GGA-PBE run on rock-salt TiN (Fm-3m) finished: DOS within ~0.2 eV of E_F = 0.423 states/eV per atom, average v_F = 7.044 10⁵ m/s
r2SCAN meta-GGA run on YAl3O6 (R3), +2.4% strain along the [0001] axis, no transverse cell relaxation finished: mean nearest-neighbor separation = 1.912 angstrom, shortest Al–neighbor distance in the first coordination shell = 1.858 angstrom, largest Al–ligand distance in the first coordination shell = 2.008 angstrom
MACE-MPA-0 (machine-learned potential) run on tetragonal GeO2, -2% strain applied along the [100] axis finished: cell volume per atom = 9.6 Å³ per atom [measured: unstrained GeO2 (P42/mnm): volume = 9.26 Å³/atom (diffraction)]
DFT-LDA run on CrNiAs (P-62m), -1.5% strain applied along the [11-20] axis finished: cell volume per atom = 11.9 Å³ per atom [measured: unstrained CrNiAs (P-62m): volume = 13.09 Å³/atom (diffraction)]
r2SCAN+D3(BJ) run on gamma-Si3N4 finished: electron effective mass = 0.38 m_e [measured: Si3N4 (amorphous): electron mass = 0.5 m_e (film, approximate value)]
WC run on Ti2MoN3 (P-3m1), 4.5 GPa finished: cell volume per atom = 9.4 Å³ per atom
r2SCAN meta-GGA run on Mg3As2 (Pn-3m), +2.4% (001) biaxial strain finished: theoretical density = 3.057 g/cc, mean nearest-neighbor separation = 2.699 angstrom, shortest As–neighbor distance in the first coordination shell = 2.699 angstrom, largest As–ligand distance in the first coordination shell = 2.699 angstrom, strain perpendicular to the (001) plane = -1.401 % [measured: unstrained Mg3As2 (cubic, Ia-3): density = 3.148 g/cm³ (298 K)]
r2SCAN meta-GGA run on Cs2BiPO4 (C2) (remark: doubtful: it includes the strain energy of another functional's geometry) finished: ΔH_f = -1.63 eV atom⁻¹
PET-OMat-S (machine-learned potential) run on Ru2Si (Pnma), +1% (100) biaxial strain finished: strain energy per atom = 3.286 meV/atom, average of the two in-plane principal stresses (tension taken as positive) = 3.990 GPa
DFT-LDA run on BaWO3 (Pm-3m) finished: DOS within ~0.2 eV of E_F = 0.343 states/eV per atom
DFT-LDA run on MgGe2O5 (P-1) (remark: doubtful) finished: hole effective mass (harmonic mean over directions) = 2.890 m_e
GGA-PBEsol run on ordered ScTa0.5Nb0.5O4 (P2), -0.75% strain applied along the [001] axis finished: theoretical VBM–CBM gap = 3.74 eV
GGA-PBE run on ordered In0.5Ga0.5P0.5Sb0.5 (P3m1), under biaxial strain of +2% in the (0001) plane, other dimensions fixed (remark: without LO-TO splitting) finished: highest optical phonon frequency at Γ = 285 cm-1
optB88-vdW run on ordered WReSe3.5Te0.5 (Pm) finished: DOS within ~0.4 eV of E_F = 0.393 states/eV per atom
SevenNet-l3i5 (machine-learned potential) run on ordered PdGe0.25Si0.75 (Pm) finished: VRH shear modulus G = 32.35 GPa, Young's modulus (Voigt–Reuss–Hill average) = 90.36 GPa
PET-OMAD-S (machine-learned potential) run on GaCN2 (P63/mmc) finished: cell volume per atom = 10.9 Å³ per atom
PET-OMAD-S (machine-learned potential) run on LiFeP (P4/nmm), +3% strain applied along the [110] axis finished: cell volume per atom = 13.1 Å³ per atom
GGA-PBEsol run on ordered Ge0.25Si0.75O2 (P321), -2% (0001) biaxial strain finished: strain energy per atom = 3.105 meV/atom, average of the two in-plane principal stresses (tension taken as positive) = -1.381 GPa
rev-vdW-DF2 run on PbZnSSe (P63mc) finished: cell volume per atom = 25.6 Å³ per atom
GGA-PBE run on YInAl2O6 (R32) finished: hole effective mass (harmonic mean over directions) = 0.750 m_e
GGA-PBE run on ordered K0.5Na0.5HTe (Pm) finished: unit-cell edge length a = 4.659 angstrom, lattice parameter b = 5.412 angstrom, lattice constant c = 7.012 angstrom, theoretical density = 3.058 g/cc, mean nearest-neighbor separation = 2.157 angstrom, ∠(a, c) of the conventional cell = 101.3 °
PBE+D3(BJ) run on CdSnO2 (I4mm) finished: cell volume per atom = 18.4 Å³ per atom
DFT-LDA run on MgCdNF (P3m1), at 1.5 GPa (remark: doubtful) finished: lowest zone-centre optic mode frequency (negative when imaginary) = 70.98 cm-1
GGA-PBE run on MgHfO3 (Cm), lattice fixed to that of CdHfO3 (remark: doubtful) finished: hole effective mass (harmonic mean over directions) = 1.327 m_e